Simulation summary

Task: estimate the PBEsol+DMFT result for the point defect Zn_{Pt} in CrPt2Au in P4/mmm (on 1 of 16 sublattice sites).
Answer: long-time d-shell moment in the paramagnet (maximum over sites) 3.839 Bohr magnetons and largest instantaneous d-shell magnetic moment 4.012 Bohr magnetons

Task: estimate the rVV10 result for Sb substituting for S in SO3 in P21/c (25% Sb).
Answer: total spin magnetic moment of the cell 1 Bohr magnetons and largest local spin magnetic moment μ_spin 0.531 Bohr magnetons

Q: What does DFT-r2SCAN give for the point defect V_{Co}⁰ (next to 8 Co, 2 Pt and 2 Rh) in RhCo6Pt in P4/mmm (supercell size: 32 atoms, reference: pure elements)?
A: The defect formation energy is 1.66 eV.

Task: estimate the DFT-PBEsol result for Ti2Ru5Al3 in P2/m.
Answer: volume per atom 13.6 Å³ per atom

Q: What does r2SCAN+SOC give for the (110) surface of Ba5Ga in P4/mmm (11.7 Å film)?
A: The work function is 2.32 eV.

Task: estimate the DFT-HSE06 result for a (010) film of InSn5 (about 14 Å thick ({110} on the underlying tetragonal axes)).
Answer: work function 4.05 eV

Task: estimate the sX-LDA result for a slab model of the (11-20) surface of RbMgCrBr6 (~10 Å thick, outermost Br replaced by I).
Answer: EA 5.60 eV

Q: What does PBEsol+D3(BJ) give for Ga substituting for Ge (site 2 of 4) in SnGe5 in C2221 (1 in 20) (remark: doubtful: it includes the strain energy of another functional's geometry)?
A: The substitution energy is 0.10 eV.

Task: estimate the MS-PBEl result for La6AlTe2 (10-10) in P-62m (22.4 Å thick).
Answer: theoretical energy gap 0.00 eV

Q: What does TM give for the (100) surface of BaGaSbF in P4/nmm (9.6 Å film)?
A: The EA is 3.10 eV.

Q: What does DFT-r2SCAN give for a neutral Si vacancy (9-fold site) in La2PtSi2 in C2/m (30-atom cell, from the pure elements)?
A: The defect formation energy is 2.28 eV.

Task: estimate the HSEsol result for the (010) surface of LaY2Ni4Zn2 in C2/m (8.2 Å film).
Answer: theoretical energy gap 0.00 eV

Task: estimate the DFT-r2SCAN result for Ba4Bi2S in C2/m.
Answer: formation enthalpy -1.44 eV per atom

Q: What does vdW-DF give for As substituting for Si in Mg2LaSi2 in I4/mmm (4.17% As)?
A: The electronic density of states near the Fermi level (within about 0.4 eV) is 0.419 states/eV per atom.

Task: estimate the PET-OMat-S (machine-learned potential) result for Ba3SrCa2 in P4/mmm (remark: without LO-TO splitting).
Answer: top zone-centre optical mode 124 1/cm

Q: What does r2SCAN+SOC give for BaAl2S4 in P4/nbm?
A: The electron effective mass is 0.63 mₑ.

Task: estimate the DFT-r2SCAN result for NbRu2Fe (110) in P4/mmm (11.0 Å thick).
Answer: theoretical energy gap 0.00 eV

Q: What does PET-OMat-S (machine-learned potential) give for HfZr3Fe4Cu2 in P1?
A: The formation enthalpy is -0.12 eV per atom.

Q: What does DFT-r2SCAN give for Y2S2Te in Immm?
A: The Voigt–Reuss–Hill shear modulus is 24.78 GPa, the Hill-averaged Young's modulus is 63.95 GPa, the Voigt-Reuss-Hill Poisson ratio ν_VRH is 0.290, the speed of sound (longitudinal, polycrystalline) is 4.552 km s⁻¹, the v_t (polycrystal) is 2.473 km s⁻¹ and the Θ_D (elastic) is 263.5 K.

Q: What does DFT-PBEsol give for VCr3 (010) in Cmcm (8.0 Å thick)?
A: The electronic density of states near the Fermi level (within about 0.2 eV) is 0.947 states/eV per atom.

Task: estimate the DFT-HSE06 result for the (010) surface of BaScAuSe3 in P21/m (8.1 Å film).
Answer: mean nearest-neighbour distance 2.631 Å, height difference between the highest and lowest nuclei in the film 7.076 Å and shortest nearest-neighbor distance 2.496 Å

Task: estimate the DFT-r2SCAN result for the point defect V_{Pd}⁰ in LaPdAgSn2 in P4/nmm (supercell size: 30 atoms, reference: pure elements).
Answer: defect formation energy 1.52 eV

Task: estimate the DFT-HSE06 result for Ruddlesden-Popper Ba2ZrO4 in I4/mmm.
Answer: length of lattice vector a 4.187 Å, cell parameter along the c axis 13.42 Å, ρ 6.069 g/cm³, mean nearest-neighbour distance 2.249 Å and average distance between Zr and its 6 nearest neighbours 2.099 Å
When it is measured, a = 4.205, c = 13.587 Å (diffraction).

Q: What does DFT-HSE06 give for the (100) surface of Rh2CoSe6 in C2/m (9.1 Å film)?
A: The electronic density of states near the Fermi level (within about 0.2 eV) is 0.536 states/eV per atom.

Task: estimate the DFT-PBEsol result for CsScS2 in R3m (remark: doubtful).
Answer: hole effective mass (harmonic mean over directions) 0.555 mₑ

Q: What does DFT-r2SCAN give for the point defect V_{As}⁰ (site 4 of 5) in Ga5AlPAs5 in Cm (supercell size: 36 atoms, reference: pure elements)?
A: The defect formation energy is 3.84 eV.

Q: What does optB86b-vdW give for a slab model of the (0001) surface of AcAt3 (ca. 12 Å thick)?
A: The ionization energy is 5.60 eV.

Task: estimate the DFT-r2SCAN result for the point defect Nb_{Ti}⁰ (site 2 of 4) in Ti3NbC2N2 in Pm (32-atom host supercell).
Answer: electronic density of states near the Fermi level (within about 0.4 eV) 0.346 states/eV per atom

Q: What does vdW-DF2 give for YMnSiN (100) in P4/nmm (5.4 Å thick)?
A: The net magnetization is 0.33 μB per atom.

Q: What does DFT-r2SCAN give for the point defect Zn_{In} in Pd3In in Pm-3m (on 1 of 8 sublattice sites)?
A: The electronic density of states near the Fermi level (within about 0.4 eV) is 0.728 states/eV per atom.

Task: estimate the r2SCAN+rVV10 result for the point defect Zr_{Zn} in wurtzite ZnS (on 1 of 18 sublattice sites).
Answer: theoretical maximum bandgap in the neighbourhood of the Fermi energy 2.495 eV and theoretical energy gap between occupied and unoccupied states 0.122 eV
In the lab, undoped ZnS (2H, P63mc) shows a band gap of 3.91 eV (2 K, gap at Gamma).

Task: estimate the DFT-PBEsol result for K2CdSiTe4 (100) in I-42m (4.2 Å thick).
Answer: ionization energy 5.19 eV